{"formula": "rhombohedral LaAlO3", "sg": "R-3c", "xc": "r²SCAN", "net moment [μB/atom]": 0.00}
{"formula": "SmNi4Cd", "sg": "F-43m", "xc": "r²SCAN", "density [g/cm³]": 9.57, "energy above competing phases [meV/atom]": -11, "states at Fermi level [per eV per atom]": 0.47}
{"formula": "NbPS", "sg": "Immm", "xc": "GGA-PBE", "net moment [μB/atom]": 0.00}
{"formula": "cesium auride oxide", "sg": "P6₃/mmc", "xc": "HSE06", "calculated band gap [eV]": 2.44}
{"formula": "ThMn₃Al₂", "sg": "P6/mmm", "xc": "r²SCAN", "largest atomic moment [μB]": 3.57, "magnetisation [T]": 0.00, "size of the spin polarisation at Fermi level [%]": 0.0, "lead of parallel spins over the best other order [meV per magnetic atom]": -100.8}
{"formula": "CsNiO₂", "sg": "Cmce", "xc": "r²SCAN", "density [g/cm³]": 4.94, "energy above competing phases [meV/atom]": 70, "cohesive energy [eV/atom]": 4.01}
{"formula": "K₃Ta₃Si₂O₁₃", "sg": "P6̄2m", "xc": "r2SCAN+rVV10", "density [g/cm³]": 5.56, "energy above competing phases [meV/atom]": -8, "cohesive energy [eV/atom]": 6.57}
{"formula": "TlCuMn2Te4", "sg": "Imm2", "xc": "r2SCAN+rVV10", "density [g/cm³]": 7.04, "energy above competing phases [meV/atom]": 101, "cohesive energy [eV/atom]": 3.21, "states at Fermi level [per eV per atom]": 0.32}
{"formula": "Mn₂MoO₄", "sg": "C2/c", "xc": "r2SCAN+U+rVV10", "energy above competing phases [meV/atom]": 0}
{"formula": "γ-stannous fluoride", "sg": "P4₁2₁2", "xc": "HSE06+D3", "volume [Å³/atom]": 18.1, "expt.": "SnF2 (P212121): volume = 18.11 Å³/atom (diffraction)"}
{"formula": "Ra2HgWO6", "sg": "Fm-3m", "xc": "r2SCANh", "volume [Å³/atom]": 15.5}
{"formula": "calcium metaborate", "sg": "P2₁/c", "xc": "r²SCAN", "energy above competing phases [meV/atom]": 28}
{"formula": "Fe2WO6", "sg": "Pbcn", "xc": "r2SCAN+U+rVV10", "energy of formation [eV/atom]": -1.93}
{"formula": "Na₃AgC₄", "sg": "C2/m", "xc": "r²SCAN", "density [g/cm³]": 2.57, "energy above competing phases [meV/atom]": 286, "cohesive energy [eV/atom]": 4.30}
{"formula": "RhSeCl", "sg": "P6₃mc", "xc": "r2SCAN+rVV10", "energy of formation [eV/atom]": -0.76}
{"formula": "CsCuMn3S4", "sg": "Ima2", "xc": "GGA-PBE", "density [g/cm³]": 3.48, "energy above competing phases [meV/atom]": -21, "cohesive energy [eV/atom]": 3.90}
{"formula": "Mg₇Co₃O₉", "sg": "P4/mmm", "xc": "r²SCAN", "calculated band gap [eV]": 0.00}
{"formula": "Li₂NbAs₂", "sg": "P3̄m1", "xc": "r²SCAN", "volume [Å³/atom]": 17.2}
{"formula": "La₃SnSe₃", "sg": "C2", "xc": "r²SCAN", "net moment [μB/atom]": 0.00}
{"formula": "W₂Os₄GaSb", "sg": "P4/mmm", "xc": "r²SCAN", "volume [Å³/atom]": 15.2}
{"formula": "Li₂BaSrBi₂", "sg": "P3̄m1", "xc": "HSE06", "calculated band gap [eV]": 1.03}
{"formula": "Sc3CuAu2Al3", "sg": "P-62m", "xc": "r²SCAN", "volume [Å³/atom]": 17.7}
{"formula": "WMoO₆", "sg": "P2₁/c", "case": "start: r²SCAN", "xc": "GW (G₀W₀@r2SCAN)", "calculated band gap [eV]": 3.06}
{"formula": "Al₃P₃N₈", "sg": "R3̄m", "xc": "GGA-PBE", "energy of formation [eV/atom]": -0.58}